First-principles data

Within PBEsol, FeV₃Nb₂ [R3̄m] (+0.8% biaxial strain in the (0001) plane) is found to have an average volume per atom of 14.3 Å³/atom.
Within HSE06, Zn₂HgCdS₄ [P1] is found to have a configurational energy (I4̄ ordering taken as zero) of 11.77 meV/atom.
Within LDA, L10 PtCo (spins parallel) is found to have a density of electronic states g(E) within roughly 0.4 eV on either side of the Fermi level of 1.302 states/eV per atom, a DOS spin polarization near EF of -38.24 % and a maximum site-projected spin moment of 1.693 Bohr magnetons. Measurements on PtCo (P4/mmm) find an ordered moment of 1.7 μB (for Co, on a powder).
Ca₃SiN₃ [R3̄] was studied in MACE-MPA-0+D3(BJ) (machine-learned potential), where its C44 equals 56.17 GPa, its ν_VRH equals 0.238, its longitudinal acoustic velocity (polycrystalline average) equals 7.526 km/s, its isotropic aggregate VS equals 4.415 km/s and its ΘD (elastic) equals 594.4 K.
Within SevenNet-l3i5 (machine-learned potential), ZrSrTeO₆ [P312] is found to have a C44 of 32.91 GPa, a ν_VRH of 0.299, a longitudinal acoustic velocity (polycrystalline average) of 5.306 km/s, an isotropic aggregate VS of 2.842 km/s and a ΘD (elastic) of 380.0 K.
MnAg₂SeO₆ [R3] was studied in LAK, where its maximum site-projected spin moment equals 2.890 Bohr magnetons.
Within HSE06, AuPt₄Mn₅ [P4/mmm] (spins alternating (100) planes) is found to have a density of electronic states g(E) within roughly 0.4 eV on either side of the Fermi level of 0.239 states/eV per atom and a maximum site-projected spin moment of 4.361 Bohr magnetons.
Within LDA, AlTi₄GeC₂ [P6̄m2] is found to have a density of electronic states g(E) within roughly 0.2 eV on either side of the Fermi level of 0.397 states/eV per atom.
Within PBEsol, Co₂Y₃Si₃ [C2/m] is found to have an average volume per atom of 18.3 Å³/atom.
rhombohedral double perovskite BiBa₂SbO₆ was studied in vdW-DF2, where its average volume per atom equals 17.0 Å³/atom. Experimentally, it has a volume of 15.66 Å³/atom (diffraction).
Cd₂ZnCo₂La₄ [Pm] (-1.5% biaxial strain in the (001) plane) was studied in r2SCAN, where its unit-cell edge length a equals 7.435 Å, its b equals 3.799 Å, its unit-cell edge length c equals 8.246 Å, its crystal density equals 7.247 g/cm3, its average distance from each atom to its closest neighbor equals 2.755 Å and its shortest center-to-vertex distance in the Cd coordination polyhedron equals 2.932 Å.
chalcopyrite AlCuTe₂ (+1.6% uniaxial strain along [100], other dimensions held) was studied in HSE06, where its theoretical lowest direct band-gap energy E_dir equals 2.128 eV, its strain-induced change in total energy equals 1.384 meV/atom and its uniaxial stress (tension positive) equals 1.081 GPa. Experimentally, unstrained AlCuTe2 (I-42d) has a band gap of 2.06 eV.
Within HSE06, SrCaCu4O6 [P21/m] is found to have a theoretical lowest direct band-gap energy E_dir of 0.597 eV.
Within SCAN+rVV10, CrNa₆S₄ [P6₃mc] (spins ferromagnetic) (remark: doubtful: it includes the strain energy of another functional's geometry) is found to have an E_f of -1.19 eV per atom.
Within HSEsol, In3Se [R-3m] is found to have an average volume per atom of 25.6 Å³/atom.
Within PET-OMat-S (machine-learned potential), AlZn₃La [I4mm] (+0.8% uniaxial strain along [110]) is found to have a strain-induced change in total energy of 0.309 meV/atom and a uniaxial stress (tension positive) of 0.601 GPa.
PdFeAs [P4/nmm] (on the lattice of FePdP) was studied in revTPSS, where its net magnetization equals 0.33 Bohr magnetons per atom.
Within PBEsol, CsH [Pm-3m] (+2% biaxial strain in the (111) plane) is found to have a theoretical band-gap energy of 2.44 eV. In experiments on CsH (Fm-3m), the band gap is 4.4 eV (at zero pressure).
Within HSE06, Mn₂Na₂NiO₆ [R3] is found to have a net magnetization of 0.18 Bohr magnetons per atom.
C₂H₈BrN [C2/m] was studied in PET-MAD-S 1.6+D3(BJ) (machine-learned potential), where its average volume per atom equals 10.0 Å³/atom.
TiMo3W2PtCu [Pm] was studied in r2SCAN+SOC (remark: doubtful: it includes the strain energy of another functional's geometry), where its E_f equals -0.02 eV per atom.
NiCoCl₆ [P3̄1m] was studied in LDA (remark: doubtful: the average over energy may be far from the value at the Fermi level itself, and can even change the other way), where its density of electronic states g(E) within roughly 0.2 eV on either side of the Fermi level equals 0.510 states/eV per atom.
Within PBEsol, ZrPo [P6₃/mmc] (+0.5% uniaxial strain along [1-100]) is found to have a density of electronic states g(E) within roughly 0.2 eV on either side of the Fermi level of 0.332 states/eV per atom, a strain-induced change in total energy of 0.110 meV/atom and a uniaxial stress (tension positive) of 0.437 GPa.
Within optPBE-vdW, rhombohedral S [R-3] (-2.25% biaxial strain in the (11-20) plane) is found to have a photon energy at which the absorption coefficient reaches 10 μm⁻¹ of 2.751 eV, a reflectance at 589 nm of 24.33 %, a n at 589 nm of 2.946, a k at 589 nm of 0.029, a n at 193 nm of 1.784 and a k at 193 nm of 0.495. In experiments on unstrained S (Fddd), the refractive index is 2.038 (native sulphur).
Ti3Sn2N5 [C2/m] was studied in optPBE-vdW, where its density of electronic states g(E) within roughly 0.2 eV on either side of the Fermi level equals 0.483 states/eV per atom.
Within r2SCAN, PtCo₂ [P3̄m1] is found to have a net magnetization of 1.37 Bohr magnetons per atom.
SrSc2O4 [Ama2] was studied in r2SCAN, where its hole effective mass mh* harmonically averaged over directions equals 4.616 m0.
Within M06-SX, Ag₃Nb [P4/nmm] (-1.5% uniaxial strain along [001]) is found to have a density of electronic states g(E) within roughly 0.2 eV on either side of the Fermi level of 0.331 states/eV per atom.
Within vdW-DF2, AlFe₂Ti [P4/mmm] (remark: without LO-TO splitting) is found to have a highest Γ-point phonon frequency of 338 cm-1.
NiCo₇Ru₂ [P3m1] (at 20 GPa) was studied in EV93, where its net magnetization equals 1.05 Bohr magnetons per atom.
Cu₇ScO₁₂ [Im3̄] (on the lattice of YCu7O12) was studied in SG4, where its density of electronic states g(E) within roughly 0.4 eV on either side of the Fermi level equals 0.449 states/eV per atom.
Within WC, GaAgOS [P2₁/c] is found to have a me* of 0.29 m0.